monoclinic KCrF3 by r²SCAN+U (remark: without LO-TO splitting) → top optical phonon 509 cm⁻¹
alpha-PbF2 by DFT (r2SCAN) (remark: without LO-TO splitting) → top optical phonon 357 cm⁻¹ [experiment: PbF2 (Fm-3m): highest zone-centre phonon 257 cm⁻¹ (300 K, Raman scattering)]
Ba2ZnAsN (P21/m, #11) by r²SCAN+rVV10 (remark: without LO-TO splitting) → top optical phonon 553 cm⁻¹
GaSeF (Pnnm) by r²SCAN+rVV10 (remark: without LO-TO splitting) → top optical phonon 622 cm⁻¹
CaSn3Se4 (Cmmm) by r²SCAN+rVV10 (remark: has imaginary modes; without LO-TO splitting) → top optical phonon 195 cm⁻¹
CaAsP (Pm, #6) by DFT (r2SCAN) (remark: without LO-TO splitting) → top optical phonon 357 cm⁻¹
BaSrMgTe3 (Pnma, #62) by r²SCAN+rVV10 (remark: without LO-TO splitting) → top optical phonon 273 cm⁻¹
Rh2MnSb (I4/mmm) by DFT (r2SCAN) (remark: has imaginary modes; without LO-TO splitting) → top optical phonon 213 cm⁻¹
CaTi2F10 (C2, #5) by DFT (r2SCAN) (remark: has imaginary modes; without LO-TO splitting) → top optical phonon 720 cm⁻¹
MgHg2S3 (Imm2, #44) by r²SCAN+rVV10 (remark: without LO-TO splitting) → top optical phonon 356 cm⁻¹
NiSn2Te2F2 (P-4m2, #115) by DFT (r2SCAN) (remark: has imaginary modes; without LO-TO splitting) → top optical phonon 207 cm⁻¹
β-MgCl2 (P-3m1) by r²SCAN+rVV10 (remark: without LO-TO splitting) → top optical phonon 351 cm⁻¹
InMoO4F (C2/m, #12) by DFT (r2SCAN) (remark: without LO-TO splitting) → top optical phonon 993 cm⁻¹
SrNiIn4 (Cmcm, #63) by DFT (r2SCAN) (remark: without LO-TO splitting) → top optical phonon 204 cm⁻¹
Sr2MgIrO6 (Fm-3m, #225) by DFT (r2SCAN) (remark: has imaginary modes; without LO-TO splitting) → top optical phonon 811 cm⁻¹
Rb3PbCl5 (Pnma, #62) by r²SCAN+rVV10 (remark: without LO-TO splitting) → top optical phonon 216 cm⁻¹
Ag2GaBS4 (I-4, #82) by DFT (r2SCAN) (remark: without LO-TO splitting) → top optical phonon 603 cm⁻¹
CaZrN2 (R-3m, #166) by DFT (r2SCAN) (remark: without LO-TO splitting) → top optical phonon 615 cm⁻¹
Ba2SnTe3 (C2/c, #15) by r²SCAN+rVV10 (remark: without LO-TO splitting) → top optical phonon 119 cm⁻¹
Sr2MgWO6 (I4/m, #87) by DFT (r2SCAN) (remark: without LO-TO splitting) → top optical phonon 853 cm⁻¹ [experiment: highest zone-centre phonon 857 cm⁻¹ (powder, Raman)]
YSbS3 (P21/m, #11) by r²SCAN+rVV10 (remark: without LO-TO splitting) → top optical phonon 340 cm⁻¹
CaGa4O7 (Pmn21, #31) by DFT (r2SCAN) (remark: without LO-TO splitting) → top optical phonon 788 cm⁻¹
ε-Mg2(PO4)(OH) by DFT (r2SCAN) (remark: without LO-TO splitting) → top optical phonon 3727 cm⁻¹
CuP2O6 (C2/c, #15) by DFT (r2SCAN) (remark: has imaginary modes; without LO-TO splitting) → top optical phonon 1254 cm⁻¹